orthorhombic ZrHg2Al5 in Pmma, no. 51
functional: DFT (r2SCAN)
V/N: 19.3 A^3/atom

orthorhombic Ga3Te2Se in Cmcm, no. 63
functional: r2SCAN+rVV10
modulus of elasticity in shear: 17 GPa
Young's modulus: 43 GPa

CdI2-type SiS2 in P-3m1
functional: optB86b-vdW
V/N: 18.3 A^3/atom
lab value: SiS2 (I-42d): volume 21.34 Å³/atom (diffraction)

trigonal BeB2 (beryllium diboride) in P-3m1, no. 164, (0001) slab
functional: DFT (r2SCAN)
electron work function: 5.26 eV

orthorhombic YCuS2 in Pnma, no. 62
functional: the study of doping limits (r2SCAN+rVV10, against HSE06's band edges)
E_pin(p-type) − E_VBM: 0.58 eV
n-type pinning energy below the CBM: 1.21 eV

monoclinic Sb5Te in C2/m, no. 12
functional: r2SCAN+D4
K0: 21 GPa

Mn7Si12 in I4122
functional: DFT (r2SCAN)
modulus of elasticity in shear: 143 GPa
Young's modulus: 335 GPa

orthorhombic BaCaSiO4 in Pnma, no. 62
functional: hybrid DFT (HSE06)
calculated min. direct gap: 5.54 eV
calculated band gap including spin-orbit coupling: 5.49 eV
density: 3.93 g/cc
energy relative to competing phases: 9 meV atom⁻¹

monoclinic Pr2Si2S7 in P21/c, no. 14
functional: hybrid DFT (HSE06)
remark: 4f levels left out
calculated bandgap energy: 3.33 eV

monoclinic WTeO6 in P2/c, no. 13
functional: r2SCAN+U
ΔHf: -1.61 eV/atom

tetragonal K2AlH5 (1 1 1) in P4/mmm, no. 123
functional: DFT (r2SCAN)
VBM depth below vacuum: 4.40 eV

RhSnCl5 in P212121
functional: DFT (r2SCAN)
modulus of elasticity in shear: 4 GPa
Young's modulus: 9 GPa